* La2O2Te [I4/mmm]: HSE06 hybrid DFT calculated smallest direct gap 3.06 eV
* orthorhombic Ga₂InN₃ [#36]: HSE06 hybrid DFT calculated smallest direct gap 2.20 eV, calculated SOC-corrected band gap 2.20 eV
* Sr4OS3 [Pmn21]: HSE06 hybrid DFT calculated smallest direct gap 3.53 eV, calculated SOC-corrected band gap 3.53 eV
* Pb2CrO5 [C2/m]: HSE06 hybrid DFT calculated smallest direct gap 2.86 eV
* wurtzite InSb: r2SCAN meta-GGA calculated smallest direct gap 0.05 eV, calculated SOC-corrected band gap 0.00 eV; vs measured: InSb (F-43m): band gap = 0.16 eV; InSb (ZnS type, F-43m): band gap = 0.17 eV (298 K)
* ilmenite-type VCuO₃ [#148]: HSE06 hybrid DFT calculated smallest direct gap 1.48 eV
* rhombohedral Ga₂Sr₃O₆ [#146]: HSE06 hybrid DFT calculated smallest direct gap 4.55 eV, calculated SOC-corrected band gap 4.54 eV
* orthorhombic ordered In₀.₅Al₀.₅N [#33]: HSE06 hybrid DFT calculated smallest direct gap 2.78 eV, calculated SOC-corrected band gap 2.77 eV; vs measured: In0.5Al0.5N (alloy, wurtzite, P63mc): optical gap = 2.56 eV (film, sputtered on sapphire, degenerate n-type 10^20-10^21 cm-3, Burstein-Moss shifted)
* Y4Ti3SnO14 [R-3m]: HSE06 hybrid DFT calculated smallest direct gap 4.79 eV, calculated SOC-corrected band gap 4.76 eV
* orthorhombic PdSr₂O₃ [#71]: HSE06 hybrid DFT calculated smallest direct gap 2.29 eV
* tetragonal SnZn₂S₄ [#82]: HSE06 hybrid DFT calculated smallest direct gap 2.58 eV, calculated SOC-corrected band gap 2.56 eV
* monoclinic Ga₄SiO₈ [#12]: HSE06 hybrid DFT calculated smallest direct gap 4.62 eV
* cubic BeZn₃Se₄ [#215]: HSE06 hybrid DFT calculated smallest direct gap 2.99 eV, calculated SOC-corrected band gap 2.85 eV
* tetragonal MoZnSr₂O₆ [#87]: HSE06 hybrid DFT calculated smallest direct gap 3.79 eV
* tetragonal Ta₂Bi₂BaO₉ [#139]: HSE06 hybrid DFT calculated smallest direct gap 3.89 eV, calculated SOC-corrected band gap 3.06 eV
* Sr5Ga6O14 [P21/c]: HSE06 hybrid DFT calculated smallest direct gap 4.76 eV, calculated SOC-corrected band gap 4.76 eV
* Cd3Te2S [Cc]: HSE06 hybrid DFT calculated smallest direct gap 1.49 eV, calculated SOC-corrected band gap 1.29 eV
* orthorhombic GaGdO₃ [#62]: HSE06 hybrid DFT calculated smallest direct gap 5.73 eV, calculated SOC-corrected band gap 5.71 eV
* Hf3SiO8 [P-43m]: HSE06 hybrid DFT calculated smallest direct gap 6.07 eV, calculated SOC-corrected band gap 6.03 eV
* tetragonal ordered CdTe₀.₅Se₀.₂₅S₀.₂₅ [#121]: HSE06 hybrid DFT calculated smallest direct gap 1.34 eV, calculated SOC-corrected band gap 1.11 eV
* rhombohedral Ga₃O₇P [#160]: HSE06 hybrid DFT calculated smallest direct gap 5.43 eV, calculated SOC-corrected band gap 5.43 eV
* trigonal GaSiO₃ [#162]: HSE06 hybrid DFT calculated smallest direct gap 5.44 eV, calculated SOC-corrected band gap 5.44 eV
* orthorhombic Ca₂SrO₃ [#71]: HSE06 hybrid DFT calculated smallest direct gap 5.16 eV, calculated SOC-corrected band gap 5.05 eV
* rhombohedral Bi₂SeS₂ [#166]: HSE06 hybrid DFT calculated smallest direct gap 1.41 eV
* Sc4In2O9 [P-3c1]: r2SCAN meta-GGA calculated smallest direct gap 4.49 eV
* CuAu-I ordered In₀.₅Ga₀.₅As: HSE06 hybrid DFT calculated smallest direct gap 0.71 eV, calculated SOC-corrected band gap 0.58 eV; vs measured: In0.5Ga0.5As (alloy, F-43m): band gap = 0.72 eV (polycrystal, 300 K, direct, n = 5e16 to 2.5e18 cm-3, photoconductivity)
* SrS3 [Aea2]: HSE06 hybrid DFT calculated smallest direct gap 2.07 eV, calculated SOC-corrected band gap 2.07 eV
* monoclinic MoLu₂O₆ [#15]: HSE06 hybrid DFT calculated smallest direct gap 3.19 eV, calculated SOC-corrected band gap 3.18 eV
* GaAs: HSE06 hybrid DFT calculated smallest direct gap 1.45 eV, calculated SOC-corrected band gap 1.33 eV; vs measured: band gap = 1.42 eV (zincblende, 300 K, spectroscopic ellipsometry), band gap = 1.42 eV (300 K, bulk)
* rhombohedral Sr₃As₂O₈ [#166]: HSE06 hybrid DFT calculated smallest direct gap 6.21 eV
* Zn4Se3S [P-43m]: HSE06 hybrid DFT calculated smallest direct gap 2.59 eV, calculated SOC-corrected band gap 2.47 eV
* tetragonal ordered CdTe₀.₅Se₀.₅ [#115]: HSE06 hybrid DFT calculated smallest direct gap 1.36 eV, calculated SOC-corrected band gap 1.11 eV